Simulation summary

## c-boron nitride
LAK results
calculated bandgap: 5.48 eV
experimental value: band gap = 6.5 eV (cubic, 300 K)

## MoSeTe (P-6m2)
DFT (LDA) results
remark: doubtful: it includes the strain energy of another functional's geometry
heat of formation: -0.48 eV/atom

## HfZrTi2Si4 (#6)
SevenNet-0 (machine-learned potential) results
heat of formation: -0.84 eV/atom

## Ge2ZrTiO6 (#107)
DFT-PBE results
remark: doubtful
volume: 14.1 Å³/atom

## Cd5SeTe4 (R3m), -0.8% biaxial strain in the (0001) plane
MACE-MPA-0 (machine-learned potential) results
volume: 35.1 Å³/atom

## rhombohedral tungsten disulphide, biaxially strained by +1% in the (10-10) plane
GFN1-xTB (tight binding) results
strain energy: 1.517 meV per atom
average in-plane normal stress (+ tensile, − compressive): 1.391 GPa

## RuNiAgAl2 (#107)
MACE-MPA-0 (machine-learned potential) results
arithmetic mean of the Voigt and Reuss shear moduli: 38.87 GPa
polycrystalline Young's modulus (Hill): 103.7 GPa
C11: 120.7 GPa
C12: 105.3 GPa
C13: 84.59 GPa
C33: 149.8 GPa

## CsTeSeO6 (#74)
SevenNet-l3i5 (machine-learned potential) results
remark: without LO-TO splitting
highest phonon wavenumber at q = 0 (without LO–TO splitting): 538 1/cm

## aluminium phosphide (AlP) (#216), at the lattice parameters of AlAs
PET-MAD-S 1.6 (machine-learned potential) results
arithmetic mean of the Voigt and Reuss shear moduli: 43.53 GPa
polycrystalline Young's modulus (Hill): 102.4 GPa
C11: 95.26 GPa
C12: 31.45 GPa
C44: 53.60 GPa
Poisson's ratio (Hill): 0.176

## HfVSSe3, two-dimensional crystal
DFT (LDA) results
magnetization M: 0.18 μ_B/atom

## defect chalcopyrite mercury gallium selenide, biaxially strained by -1% in the (110) plane
DFT-PBEsol results
volume: 25.1 Å³/atom

## antimony sulfide (Sb2S3), two-dimensional crystal, +0.8% equibiaxial in-plane strain
HSE06@PBE results
ionization potential: 6.15 eV

## 2H-gallium(III) arsenide, biaxially strained by +1.5% in the (0001) plane
Tersoff (force field) results
remark: without LO-TO splitting
highest phonon wavenumber at q = 0 (without LO–TO splitting): 342 1/cm
experimental value: GaAs (P63mc): highest zone-centre phonon = 267 cm⁻¹ (nanostructure, Raman scattering at room temperature)

## Nb3MoCo12 (#123)
SevenNet-0 (machine-learned potential) results
volume: 12.1 Å³/atom

## potassium orthostannate (K4SnO4) (#2), -1.5% equibiaxial strain in (001), other strain components zero
MACE-MPA-0 (machine-learned potential) results
strain energy: 2.277 meV per atom
average in-plane normal stress (+ tensile, − compressive): -1.192 GPa

## rock-salt zirconium monocarbide (#225), uniaxial strain ε = +4.5% along [001]
DFT (LDA) results
volume: 12.8 Å³/atom
experimental value: unstrained ZrC (Fm-3m): volume = 12.98 Å³/atom (298 K, diffraction)

## Y2ScAlN4 (#166)
DFT-PBE results
heat of formation: -1.47 eV/atom

## AgRu3 (Pm-3m)
DFT (LDA) results
electronic DOS in a window of about ±0.2 eV centered on the Fermi energy: 2.027 states/eV per atom
average band velocity magnitude at E_F: 2.760 10⁵ m/s
largest local magnetic moment (spin contribution): 0.001 Bohr magnetons

## BaZrNi10 (#191)
DFT-PBEsol results
calculated bandgap: 0.00 eV

## RuZr2N3 (#164)
SevenNet-l3i5 (machine-learned potential) results
C11: 314.6 GPa
C12: 266.3 GPa
C13: 184.9 GPa
C33: 292.3 GPa
C44: 23.19 GPa

## AuScHg2 (#225)
DFT-PBE results
heat of formation: -0.32 eV/atom

## Hf2Zr4C3N3 (#12), biaxially strained by -1.2% in the (100) plane
DFT-PBE results
unit-cell parameter a: 10.42 Å
unit cell dimension b: 4.573 Å
unit-cell edge length c: 6.484 Å
calculated density: 9.045 g cm⁻³
average nearest-neighbour interatomic distance: 2.276 Å
shortest bond length from Zr to its first coordination sphere: 2.287 Å

## Y3Pd4 (#148), uniaxial strain ε = +3% along [0001]
DFT-PBEsol results
electronic DOS in a window of about ±0.4 eV centered on the Fermi energy: 0.528 states/eV per atom
strain energy: 5.460 meV per atom
applied uniaxial stress (σ > 0 for tension): 2.889 GPa

## Au2Cu2In3Sn (#25), +2% equibiaxial strain in (010), other strain components zero
DFT-PBE results
average in-plane normal stress (+ tensile, − compressive): 2.604 GPa